{"formula": "CrCo5", "sg": "P-62m", "case": "on the lattice of CrIr5", "xc": "SevenNet-l3i5 (machine-learned potential)", "remark": "doubtful: this method may have relaxed the cell to another structure than the given one; without LO-TO splitting", "top zone-centre optical mode [cm⁻¹]": 337}
{"formula": "BaPdSbO6", "sg": "P312, no. 149", "xc": "SevenNet-0 (machine-learned potential)", "remark": "without LO-TO splitting", "top zone-centre optical mode [cm⁻¹]": 580}
{"formula": "CsInS2", "sg": "I-4m2, no. 119", "xc": "DFT-PBEsol", "remark": "doubtful", "directionally averaged hole effective mass (harmonic mean) [mₑ]": 1.234}
{"formula": "Ca2MgAl2Se6", "sg": "P1, no. 1", "xc": "DFT-HSE06", "remark": "doubtful: the cell and its end members may not have kept one structure", "ΔH_mix relative to Mg3Al2Se6 (R3) and Ca3Al2Se6 (R3) [meV per atom]": 19.66}
{"formula": "alpha-O", "sg": "C2/m", "case": "at 4.5 GPa", "xc": "r²SCAN+D3(BJ)", "maximum spin magnetic moment on a single atom [μB]": 0.832}
{"formula": "LaNiSi2", "sg": "R3m, no. 160", "xc": "SevenNet-0 (machine-learned potential)", "cell volume per atom [Å³/atom]": 18.6}
{"formula": "IrAgCu2", "sg": "P4/mmm, no. 123", "xc": "MVS", "D(E) averaged from about 0.2 eV below to about 0.2 eV above EF [states/eV per atom]": 0.825, "mean carrier speed at the Fermi energy [10⁵ m/s]": 3.709}
{"formula": "Sn2PbSi", "sg": "P-6m2", "case": "-2% uniaxial strain along [0001]", "xc": "DFT-PBEsol", "remark": "doubtful", "D(E) averaged from about 0.2 eV below to about 0.2 eV above EF [states/eV per atom]": 0.202}
{"formula": "Si3CSn2", "sg": "Imm2", "case": "+0.75% biaxial strain in the (100) plane", "xc": "DFT-PBEsol", "lowest optical phonon frequency at Γ (imaginary shown as negative) [cm⁻¹]": 59.62}
{"formula": "2H-WSe2", "xc": "r²SCAN+D3(BJ)", "lowest optical phonon frequency at Γ (imaginary shown as negative) [cm⁻¹]": 22.65, "average κL at 300 K [W/mK]": 39.79, "phonon thermal conductivity perpendicular to the c-axis at 300 K [W/mK]": 58.41, "lattice thermal conductivity in the c direction at 300 K [W/mK]": 2.552, "average lattice thermal conductivity of the isotopically pure crystal at 300 K [W/mK]": 42.91, "measured": "thermal conductivity 40 W/(m K) (in the basal plane, 295 K, time-domain thermoreflectance), thermal conductivity 2 W/(m K) (along c, bulk)"}
{"formula": "MgTiRhGa", "sg": "F-43m, no. 216", "xc": "DFT-r2SCAN", "conduction-band effective mass [mₑ]": 1.64}
{"formula": "Cs3In2I5", "sg": "C2/m, no. 12", "xc": "DFT-PBEsol", "formation energy from the elements [eV per atom]": -1.22}